First-principles data

When orthorhombic PtZr (Pmma) is calculated with PBEsol, the volume is 17.7 Å³ per atom. Experiment gives PtZr (Pm-3m) a volume of 18.13 Å³/atom (diffraction).

When Li2TlAsO4 (I-42m) is calculated with r2SCAN, the lowest optical phonon at the zone centre (negative if imaginary) is 66.72 cm⁻¹, the mean electronic relative permittivity is 3.749, the long-wavelength refractive index (mean over directions) is 1.936 and the birefringence (extraordinary less ordinary index) is -0.018.